DFT results

[DFT (LDA)] rhombohedral perovskite NbKO3: cell volume per atom = 12.4 A^3/atom [experiment: NbKO3 (P4mm): volume 12.98 Å³/atom (diffraction)]
[PBE+D3] ordered In0.25Ga0.75P (space group Amm2): cell volume per atom = 22.0 A^3/atom
[DFT (LDA)] rock-salt SrTe (space group Fm-3m): cell volume per atom = 35.0 A^3/atom
[DFT (LDA)] SiAs2O7 (space group P6_3/m): cell volume per atom = 12.4 A^3/atom
[DFT-PBEsol] ordered ZnS0.5Se0.5 (space group P3m1): cell volume per atom = 20.8 A^3/atom
[MEAM (force field)] NiFeMn (space group P3m1): cell volume per atom = 11.7 A^3/atom
[SevenNet-0 (machine-learned potential)] CuPF4 (space group Cmmm), pressurized to 12 GPa (remark: doubtful: it relaxed to a cell whose proportions differ from the given one's by over 8%): cell volume per atom = 11.3 A^3/atom
[DFT-PBEsol] NiCoSi4 (space group P4/mmm), (001) biaxial strain, ε = -3%: cell volume per atom = 12.4 A^3/atom
[MACE-MPA-0 (machine-learned potential)] Sn2CuAg5 (space group Pmm2), uniaxially strained by -0.75% along [100]: cell volume per atom = 18.6 A^3/atom
[SevenNet-0 (machine-learned potential)] B3 ZnO: cell volume per atom = 12.4 A^3/atom [experiment: ZnO (P63mc): volume 11.90 Å³/atom (298 K, diffraction)]
[SevenNet-0 (machine-learned potential)] InAlO3 (space group R3c): cell volume per atom = 10.6 A^3/atom
[DFT-PBE] In2Ni3S2 (space group R-3m): cell volume per atom = 16.6 A^3/atom